DFT results

formula & space group & functional & ε$_s$ & experiment \\
\hline
rhombohedral NdAlO$_3$ & - & BLYP & 30.4 & static permittivity = 21.9 (powder, dielectric measurement at 5 MHz) \\
zircon-type YVO$_4$ & - & HSE06+D3 & 10.9 & static permittivity = 9.9 (polycrystal, microwave dielectric measurement) \\
wurtzite AlN & P63mc & DFT-PBE & 8.8 & static permittivity = 8.9 (at 1 GHz) \\
MgTa$_2$O$_6$ & P4$_2$/mnm, tetragonal & r²SCAN+D3 & 30.5 & static permittivity = 28 (powder, microwave dielectric measurement) \\